[DFT (PBEsol)] B₄Ga₃Sb₇ [R3m, #160]: bulk modulus B0 = 72 GPa
[HSE06 hybrid DFT] Li₂S₂ScSe₂Tl [P1, #1]: frequency of the lowest Γ-point optical mode (negative values denote imaginary frequencies) = 66.22 cm^-1
[HSE06 hybrid DFT] CaO₆SnY₂ [R3, #146], +4.5% biaxial strain in the (10-10) plane: computed Eg^dir = 5.012 eV, strain energy = 36.40 meV/atom, direction-averaged in-plane stress σip (positive for tension) = 9.024 GPa
[AM05] CsLi₂Sb [R3̄m, #166]: ΔHf = -0.53 eV/atom
[DFT (PBEsol)] BrCa₄HN₂ [R3̄m, #166]: GH = 39.89 GPa, VRH Young's modulus = 97.23 GPa, elastic constant C11 = 134.2 GPa, elastic constant C12 = 36.89 GPa, elastic constant C13 = 25.23 GPa
[DFT (PBEsol)] In3GaP2Sb2 [Cm], at 3 GPa: frequency of the lowest Γ-point optical mode (negative values denote imaginary frequencies) = 24.71 cm^-1
[r2SCAN meta-GGA] D022 TaAl3 [I4/mmm], -1.5% biaxial strain in the (100) plane (remark: without LO-TO splitting): highest-frequency Γ mode without LO–TO splitting = 377 cm^-1
[r2SCAN meta-GGA] Al₂As₃B [P3m1, #156]: ΔHf = -0.25 eV/atom
[rSCAN] rhombohedral graphite (C) [R-3m]: computed E_gap = 0.00 eV; vs measured: C (phase not stated): band gap = 5.48 eV (extrapolated to 0 K)
[r2SCAN meta-GGA] BiLu₂NbO₈ [C2, #5]: hole effective mass (harmonic mean over directions) = 2.149 mₑ
[DFT (PBEsol)] tetragonal barium peroxide, -0.75% uniaxial strain along [001]: mean atomic volume = 16.0 Å³/atom; vs measured: unstrained BaO2 (I4/mmm): volume = 16.52 Å³/atom (diffraction)
[DFT (PBEsol)] CdO₄Sc₂ [P4̄2m, #111] (remark: doubtful: two programs disagree under PBEsol): optical anisotropy Δn (ne − no) = -0.099